Simulation summary

* InTi2Mo (P4/mmm): HSE06 calculated electronic band gap 0.0 eV
* MgGa2GeN4 (Pm): PBEsol calculated electronic band gap 1.5 eV
* Zr2TaNb5S12 (P1): PBEsol calculated electronic band gap 0.3 eV
* ZrTiO4 (C2): r²SCAN calculated electronic band gap 3.0 eV; vs experiment: ZrTiO4 (alloy, Pbcn): band gap = 3.65 eV (diffuse reflectance at room temperature)
* In2SiGeS6 (Cm): optB86b-vdW calculated electronic band gap 1.1 eV
* Mn2N (Pnnm): LDA calculated electronic band gap 0.0 eV
* bcc Ta, under biaxial strain of -1.5% in the (111) plane, other dimensions fixed: HSE06 calculated electronic band gap 0.0 eV; vs experiment: unstrained Ta (Im-3m): band gap = 0 eV (a metal, no gap)
* ScIr2AuB2 (Cmmm): PBEsol calculated electronic band gap 0.0 eV
* TaNiP (P63/mmc): HSE06 calculated electronic band gap 0.0 eV
* Ag2CdGeSe2Te2 (Fmm2): HSE06 calculated electronic band gap 0.5 eV
* Hf2NbRu2Cu (P4mm): WC calculated electronic band gap 0.0 eV
* BeCd4S2Se3 (R3m): HSE06 calculated electronic band gap 1.7 eV
* A15 V3Si (Pm-3n), +1.6% uniaxial strain along [111]: HSE06 calculated electronic band gap 0.0 eV; vs experiment: unstrained V3Si (Pm-3n): band gap = 0 eV (a metal, no gap)
* Ag2InGaTe4 (I-4): RS-DDH+SOC calculated electronic band gap 0.7 eV; vs experiment: AgGa0.5In0.5Te2 (alloy, I-42d): band gap = 1.14 eV (film, optical absorption)
* IrNiSi4 (R-3m): HSE06 calculated electronic band gap 0.0 eV
* Lu3GaN (Pm-3m): HSE06 calculated electronic band gap 0.0 eV